{"compound": "Y4Si12O5", "space_group": "P-3m1, No. 164", "method": "r2SCAN meta-GGA", "V/N [Å³/atom]": 18}
{"compound": "ScBiO3", "space_group": "R3c, No. 161", "method": "r2SCAN meta-GGA", "V/N [Å³/atom]": 14, "observed": "ScBiO3 (C2): volume 13.73 Å³/atom (diffraction)"}
{"compound": "CuCsTeS3", "space_group": "P2_13, No. 198", "method": "r2SCAN+rVV10", "V/N [Å³/atom]": 32}
{"compound": "Ta5Sb2As", "space_group": "I4/mcm, No. 140", "method": "r2SCAN+rVV10", "V/N [Å³/atom]": 18}
{"compound": "VOF3", "space_group": "Cmcm, No. 63", "method": "r2SCAN+U+rVV10", "V/N [Å³/atom]": 13, "observed": "VOF3 (P21/c): volume 13.02 Å³/atom (183 K, diffraction)"}
{"compound": "V2AlFeO8", "space_group": "P-1, No. 2", "method": "r2SCAN+U", "V/N [Å³/atom]": 11}
{"compound": "hexagonal Ge2Sb2Te5", "space_group": "P-3m1", "method": "rev-vdW-DF2", "V/N [Å³/atom]": 30}
{"compound": "Nb8TiZr7O24N8", "space_group": "P1, No. 1", "method": "HSE06 hybrid DFT", "V/N [Å³/atom]": 11}
{"compound": "PtSiS", "space_group": "Pbca, No. 61", "method": "HSE06 hybrid DFT", "V/N [Å³/atom]": 16}
{"compound": "(NO)(SO2)(BF4)", "space_group": "P-1", "method": "rev-vdW-DF2", "V/N [Å³/atom]": 16}
{"compound": "Sc2NH2", "space_group": "P-3m1, No. 164", "method": "r2SCAN meta-GGA", "V/N [Å³/atom]": 10}
{"compound": "ZnBe4Pt", "space_group": "F-43m, No. 216", "method": "r2SCAN meta-GGA", "V/N [Å³/atom]": 10}